DFT results

Cd₂MgAsClI₂ (space group Pm, no. 6) by PBEsol+U (remark: doubtful) -> orientationally averaged effective hole mass (harmonic average) 0.329 m_0
AlCuCOCl₄ (space group P1̄, no. 2) by HSE06+D3(BJ) -> enthalpy of formation -1.2 eV atom⁻¹
BiSbTe₂I₂ (space group Pm, no. 6) by optB88-vdW -> volume 39 A^3/atom
CoSn2 (space group I4/mcm), +2.4% uniaxial strain along [100] by r2SCAN+SOC -> volume 18 A^3/atom [experiment: unstrained CoSn2 (I4/mcm): volume = 18.42 Å³/atom (diffraction)]
CrAu5 (space group C2/m) by HSE06 (remark: not the ground state) -> volume 17 A^3/atom
ZnCo₄ (space group I4/m, no. 87) by r2SCAN -> enthalpy of formation 0.0 eV atom⁻¹
Ta₄GeC₂P (space group P6̄m2, no. 187) by LAK -> enthalpy of formation -0.6 eV atom⁻¹
TaTi₂LaO₈ (space group I4̄m2, no. 119) by PBEsol -> C33 385.1 GPa, C44 34.57 GPa, Poisson's ratio (Voigt–Reuss–Hill average) 0.364, longitudinal wave velocity of the polycrystalline aggregate 6.653 km/s, transverse elastic wave velocity in the polycrystal 3.079 km/s, Debye temperature from elastic constants 439.2 K
AlGa₄P₂Sb₃ (space group R3m, no. 160) by PBEsol -> average DOS within approximately ±0.2 eV of the Fermi level 0.030 states/eV per atom
In5NP4 (space group R3m), -3% uniaxial strain along [0001] by PBEsol -> volume 23 A^3/atom
Ti₂Ni₂BaO₇ (space group I4/mmm, no. 139) by r2SCAN+rVV10 (remark: not the ground state) -> largest on-site spin moment 1.669 μB
Sc2NiZn (space group P4/mmm) by r2SCAN -> lowest zone-center optical phonon frequency (negative if imaginary) 117.5 cm^-1
WBaSe₄ (space group I4₁/amd, no. 141) by r2SCAN -> lattice parameter along the a axis 10.32 angstrom, lattice parameter c 8.236 angstrom, crystal density 4.823 g/cm³, mean distance to the closest neighbouring atom 2.481 angstrom, shortest Ba–neighbor distance in the first coordination shell 3.326 angstrom, largest Ba–ligand distance in the first coordination shell 3.367 angstrom
CuLaBaS₂Se (space group Cmcm, no. 63) by PET-MAD-S 1.6 (machine-learned potential) -> volume 27 A^3/atom
Sn₂SeS₃ (space group R3̄m, no. 166), +2.4% biaxial strain parallel to (0001) by MACE-MPA-0 (machine-learned potential) -> volume 26 A^3/atom
ZnV₄C₂Sb (space group P6̄m2, no. 187) by PBEsol -> C33 243.1 GPa, C44 92.80 GPa, Poisson's ratio (Voigt–Reuss–Hill average) 0.283, longitudinal wave velocity of the polycrystalline aggregate 6.325 km/s, transverse elastic wave velocity in the polycrystal 3.481 km/s, Debye temperature from elastic constants 498.6 K